DFT results

AuBr (F-43m) by SevenNet-0 (machine-learned potential) -> volume 30.6 Å³/atom; vs experiment: AuBr (I41/amd): volume = 27.85 Å³/atom (diffraction)
Ga5PSb4 (No. 160), on the lattice of In5PSb4 by PBE (remark: doubtful) -> density of states within about 0.2 eV of the Fermi level 0.102 states/eV per atom